Calculated properties

- hexagonal CsMnI₃ in P6₃/mmc, No. 194, (0001) plane strained biaxially by +2%: DFT-r2SCAN lattice constant a 8.451 Å, lattice constant c 6.909 Å, density 4.418 g/cm³, mean distance to the nearest neighbour 3.178 Å, shortest distance from Mn to its first shell of neighbours 2.916 Å, longest distance from Mn to its first shell of neighbours 2.916 Å [observed: unstrained CsMnI3 (P63/mmc): a = 8.19, c = 6.958 Å (diffraction)]
- B20 RuGe: DFT-PBE lattice constant a 4.892 Å, density 9.855 g/cm³, mean distance to the nearest neighbour 2.467 Å [observed: a = 4.846 Å (FeSi type, x-ray diffraction)]
- cubic Cs₂NaCoF₆ in Fm3̄m, No. 225, uniaxial strain ε = -1% along [111]: DFT-PBEsol lattice constant a 8.639 Å, density 4.757 g/cm³, mean distance to the nearest neighbour 2.208 Å, shortest distance from Co to its first shell of neighbours 1.945 Å, longest distance from Co to its first shell of neighbours 1.945 Å, mean transverse strain 0.269 %
- hexagonal NbWS₄ in P6̄m2, No. 187, (0001) plane strained biaxially by +1.5%: PBE+D3(BJ) lattice constant a 3.272 Å, lattice constant c 11.95 Å, density 6.069 g/cm³, mean distance to the nearest neighbour 2.445 Å, shortest distance from Nb to its first shell of neighbours 2.459 Å, longest distance from Nb to its first shell of neighbours 2.459 Å
- orthorhombic NbTi₃Si₂Ge₂ in Pmmm, No. 47: DFT-PBEsol lattice constant a 3.607 Å, lattice constant b 4.484 Å, lattice constant c 7.520 Å, density 5.979 g/cm³, mean distance to the nearest neighbour 2.597 Å, shortest distance from Si to its first shell of neighbours 2.603 Å
- ilmenite-type MnSnO₃: DFT-r2SCAN lattice constant a 5.370 Å, lattice constant c 14.49 Å, density 6.101 g/cm³, mean distance to the nearest neighbour 2.062 Å [observed: a = 5.359, c = 14.505 Å (diffraction)]
- PI3 in R-3, at 4 GPa: r2SCAN+D3(BJ) lattice constant a 6.700 Å, lattice constant c 18.99 Å, density 5.557 g/cm³, change in volume -22.33 % [observed: PI3 (phase not stated) at ambient pressure: density = 4.294 g/cm³ (194 K)]
- orthorhombic HfTaSi₂ in Pmm2, No. 25, at a pressure of 2.5 GPa: DFT-r2SCAN lattice constant a 4.679 Å, lattice constant b 7.524 Å, lattice constant c 7.359 Å, density 10.66 g/cm³, mean distance to the nearest neighbour 2.607 Å, mean distance from the Hf site to its first shell of neighbours 2.892 Å
- NbMoSe2Te2 in P-6m2: rev-vdW-DF2 lattice constant a 3.494 Å, lattice constant c 13.24 Å, density 7.138 g/cm³, mean distance to the nearest neighbour 2.669 Å, shortest distance from Mo to its first shell of neighbours 2.723 Å, longest distance from Mo to its first shell of neighbours 2.723 Å
- orthorhombic WMo in Cmme, No. 67, (010) plane strained biaxially by +2%: DFT-PBE lattice constant a 3.232 Å, lattice constant b 4.411 Å, lattice constant c 9.159 Å, density 14.23 g/cm³, mean distance to the nearest neighbour 2.734 Å, shortest distance from Mo to its first shell of neighbours 2.734 Å
- orthorhombic V₂GeO in Cmmm, No. 65, at a pressure of 12 GPa: DFT-PBEsol lattice constant a 4.845 Å, lattice constant b 7.294 Å, lattice constant c 2.567 Å, density 6.976 g/cm³, mean distance to the nearest neighbour 2.079 Å, shortest distance from Ge to its first shell of neighbours 2.422 Å
- rhombohedral Co₃Mn₂S₂ in R3̄m, No. 166, (0001) plane strained biaxially by -3%: DFT-PBEsol lattice constant a 4.873 Å, lattice constant c 12.22 Å, density 6.952 g/cm³, mean distance to the nearest neighbour 2.216 Å, shortest distance from Mn to its first shell of neighbours 2.437 Å, longest distance from Mn to its first shell of neighbours 2.487 Å
- hexagonal VN in P6₃/mmc, No. 194, (0001) plane strained biaxially by -3%: DFT-r2SCAN lattice constant a 2.666 Å, lattice constant c 5.341 Å, density 6.559 g/cm³, mean distance to the nearest neighbour 2.038 Å, shortest distance from V to its first shell of neighbours 2.038 Å, longest distance from V to its first shell of neighbours 2.038 Å [observed: unstrained VN (Fm-3m): density = 6.13 g/cm³ (298 K)]
- rhombohedral Hf₃Ti₂N₅ in R3̄m, No. 166, uniaxial strain ε = +2% along [0001]: DFT-PBEsol lattice constant a 3.098 Å, lattice constant c 38.48 Å, density 10.92 g/cm³, mean distance to the nearest neighbour 2.187 Å, shortest distance from N to its first shell of neighbours 2.159 Å, longest distance from N to its first shell of neighbours 2.246 Å
- rhombohedral SnGe₂N₄ in R3m, No. 160, (0001) plane strained biaxially by +2.4%: DFT-PBE lattice constant a 6.214 Å, lattice constant c 14.90 Å, density 6.399 g/cm³, mean distance to the nearest neighbour 2.030 Å, shortest distance from N to its first shell of neighbours 1.991 Å, longest distance from N to its first shell of neighbours 2.178 Å
- mitrofanovite Pt3Te4 in R-3m, +3% biaxial strain in the (0001) plane: PBE+D3(BJ) lattice constant a 4.122 Å, lattice constant c 33.66 Å, density 11.02 g/cm³, mean distance to the nearest neighbour 2.679 Å, shortest distance from Pt to its first shell of neighbours 2.648 Å, longest distance from Pt to its first shell of neighbours 2.753 Å [observed: unstrained Pt3Te4 (R-3m): a = 3.988, c = 35.39 Å (diffraction)]
- Ir2PtNiSi4 in Pm, -1% biaxial strain in the (001) plane: DFT-PBEsol lattice constant a 5.264 Å, lattice constant b 3.457 Å, lattice constant c 6.039 Å, density 11.34 g/cm³, mean distance to the nearest neighbour 2.373 Å, shortest distance from Si to its first shell of neighbours 2.344 Å
- β-LiPb: DFT-PBEsol lattice constant a 3.510 Å, density 8.221 g/cm³, mean distance to the nearest neighbour 3.040 Å [observed: a = 3.529 Å (β, CsCl type, high-temperature form)]
- rhombohedral ZnSiN₂ in R3m, No. 160, at a pressure of 9 GPa: PBE+D3(BJ) lattice constant a 3.012 Å, lattice constant c 15.35 Å, density 5.018 g/cm³, mean distance to the nearest neighbour 1.760 Å, shortest distance from Si to its first shell of neighbours 1.637 Å, longest distance from Si to its first shell of neighbours 1.637 Å
- trigonal Pt₃SSe₃Te₂ in P3m1, No. 156, (0001) plane strained biaxially by +1%: PBE+D3(BJ) lattice constant a 3.882 Å, lattice constant c 14.42 Å, density 9.789 g/cm³, mean distance to the nearest neighbour 2.567 Å, shortest distance from Te to its first shell of neighbours 2.627 Å, longest distance from Te to its first shell of neighbours 2.638 Å
- Sr2AlNbO6 in P4/mmm: DFT (LDA) lattice constant a 3.891 Å, lattice constant c 7.702 Å, density 5.569 g/cm³, mean distance to the nearest neighbour 2.059 Å
- LiAlTi2O6 in Pmm2: DFT-r2SCAN lattice constant a 3.301 Å, lattice constant b 8.499 Å, density 2.921 g/cm³, mean distance to the nearest neighbour 1.795 Å
- ZnSnO2 in Pm: DFT-r2SCAN lattice constant a 4.831 Å, lattice constant b 3.407 Å, lattice constant c 11.02 Å, density 5.938 g/cm³, mean distance to the nearest neighbour 2.056 Å, β of the conventional cell 91.71 °
- orthorhombic MnFeNi₂ in Pmmm, No. 47, (100) plane strained biaxially by +1%: DFT-PBE lattice constant a 2.607 Å, lattice constant b 3.466 Å, lattice constant c 5.309 Å, density 7.899 g/cm³, mean distance to the nearest neighbour 2.535 Å, shortest distance from Mn to its first shell of neighbours 2.556 Å
- monoclinic Cs₂Cr₆O₁₃ in C2/m, No. 12: PBE+U lattice constant a 16.10 Å, lattice constant b 3.949 Å, lattice constant c 8.960 Å, β of the conventional cell 101.3 °
- monoclinic RuPdGe₂ in P2₁, No. 4: DFT-PBE lattice constant a 4.891 Å, lattice constant b 4.944 Å, lattice constant c 4.999 Å, density 9.697 g/cm³, mean distance to the nearest neighbour 2.513 Å, β of the conventional cell 91.52 °
- orthorhombic BiInO₃ in Pnma, No. 62, (001) plane strained biaxially by +1%: DFT-PBE lattice constant a 6.157 Å, lattice constant b 8.301 Å, lattice constant c 5.626 Å, density 8.589 g/cm³, mean distance to the nearest neighbour 2.221 Å, shortest distance from Bi to its first shell of neighbours 2.215 Å [observed: BiInO3 (Pnma): a = 5.955, b = 8.386, c = 5.602 Å (diffraction, on the paper's own axes)]
- trigonal BaMg₂Bi₂ in P3̄m1, No. 164: DFT (LDA) lattice constant a 4.812 Å, lattice constant c 8.105 Å, density 6.169 g/cm³, mean distance to the nearest neighbour 3.042 Å, shortest distance from Bi to its first shell of neighbours 2.928 Å, longest distance from Bi to its first shell of neighbours 2.930 Å [observed: a = 4.86, c = 8.22 Å (diffraction), density = 5.95 g/cm³ (Al2CaSi2 type, X-ray density)]
- In2AlGaO6 in Cm: DFT-PBE lattice constant a 12.72 Å, lattice constant b 3.223 Å, lattice constant c 6.078 Å, density 5.732 g/cm³, mean distance to the nearest neighbour 1.942 Å, β of the conventional cell 100.9 °
- trigonal TiWC in P3m1, No. 156, at a pressure of 5 GPa: DFT-PBEsol lattice constant a 2.965 Å, lattice constant c 4.761 Å, density 11.16 g/cm³, mean distance to the nearest neighbour 2.094 Å, shortest distance from W to its first shell of neighbours 2.110 Å, longest distance from W to its first shell of neighbours 2.110 Å
- tetragonal HfCoNiSi₂ in I4̄m2, No. 119: DFT-PBEsol lattice constant a 3.688 Å, lattice constant c 9.629 Å, density 8.935 g/cm³, mean distance to the nearest neighbour 2.356 Å
- L12 Fe₃Ni, (111) plane strained biaxially by -2.4%: DFT-PBEsol lattice constant a 3.438 Å, density 9.253 g/cm³, mean distance to the nearest neighbour 2.404 Å, shortest distance from Fe to its first shell of neighbours 2.404 Å, longest distance from Fe to its first shell of neighbours 2.457 Å, strain normal to the (111) plane 0.838 %